When the point defect P_S in MoSSe3W (P3m1) (1 in 4) is calculated with rev-vdW-DF2, the lattice constant a is 3.280 Å, the lattice constant c is 12.70 Å, the mean distance from the doped site to its 3 nearest neighbours is 2.429 Å and the change in volume per atom is -0.678 %.

We ran DFT (PBEsol) on In5AlN6 (P-4m2) and found that its lattice constant a is 3.449 Å and its lattice constant c is 14.68 Å.

When a freestanding sheet of Ge5P6Si is calculated with HSE06@PBE (remark: doubtful: the result may have an error that comes from the set-up or the analysis), the ionization potential is 6.1 eV.

When the point defect Ti_V in B4MoV (Pmmm) (1 in 4) is calculated with r2SCAN+SOC, the substitution energy is -1.3 eV.

We ran DFT (PBEsol) on KNbS3 (R3m) (remark: doubtful: the gap is so narrow that the bands may be inverted) and found that its hole mass (harmonic mean over directions) is 0.636 m_e.

When a freestanding sheet of Cl4N4SnTiZr2 (Fmm2) (2 layers) is calculated with PBE+D3(BJ), the mean distance to the nearest neighbour is 2.202 Å, the height between the outermost atoms is 13.62 Å and the mean spacing of the layers is 8.046 Å.

When CaLi2 (Fd-3m) is calculated with DFT (LDA), the density of states within about 0.4 eV of the Fermi level is 0.796 states/eV per atom.

In experiments on Li2Sn5 (P4/mbm), the volume is 23.56 Å³/atom (diffraction). When Li2Sn5 (P4/mbm) is calculated with PET-OMAD-S (machine-learned potential), the volume is 23 Å³ per atom.

We ran DFT (PBE) on the point defect Cl_C (next to 6 Ti) in C4NbTi3 (R-3m) (1 in 16) and found that its density of states within about 0.4 eV of the Fermi level is 0.306 states/eV per atom.

When Ga3InP3Sb (P1) is calculated with DFT (r2SCAN), the volume is 24 Å³ per atom.

We ran DFT (PBE) on the (100) surface of TiW4 (C2/m) (6.4 Å film) and found that its density of states within about 0.2 eV of the Fermi level is 1.190 states/eV per atom.

In the lab, MgO (Fm-3m) shows an ionisation energy of 6.7 eV (MIES). We ran vdW-DF on a rock-salt magnesium monoxide(001) slab (4.3 Å film) and found that its ionization potential is 5.2 eV.

We ran PBE+D4 on a neutral Cu vacancy in Cu (Fm-3m) (27-atom cell) and found that its density of states within about 0.4 eV of the Fermi level is 0.267 states/eV per atom.

We ran PBEsol+D3(BJ) on GaInO3 (Cm) (remark: doubtful: it includes the strain energy of another functional's geometry) and found that its formation energy is -1.7 eV per atom.

When Al3As8Ga4In (Pm) is calculated with DFT (PBEsol), the hole mass (harmonic mean over directions) is 0.119 m_e.

When the point defect Ta_Nb[0] in N2NbTa (Pmm2) (32-atom cell) is calculated with DFT (PBE), the density of states within about 0.4 eV of the Fermi level is 0.084 states/eV per atom.